In experiments on C6H2Br2N2O (P212121) at ambient pressure, the volume is 13.87 Å³/atom (200 K, diffraction). C6H2Br2N2O in P2_12_12_1 (at 4 GPa) was studied in HSE06+D3, where its cell volume per atom equals 11.9 A^3/atom.
Within PBEsol, the Mo-Ni-Ag-Al compound MoNiAg2Al6 in Amm2 (at 3 GPa) is found to have a cell volume per atom of 14.5 A^3/atom.
Cs2NaBi in P63/mmc was studied in PET-MAD-S 1.6 (machine-learned potential), where its cell volume per atom equals 48.2 A^3/atom.
Al3B3N3SbP2 in P31m ((0001) plane strained biaxially by +1.5%) was studied in PET-OMat-S (machine-learned potential), where its cell volume per atom equals 12.9 A^3/atom.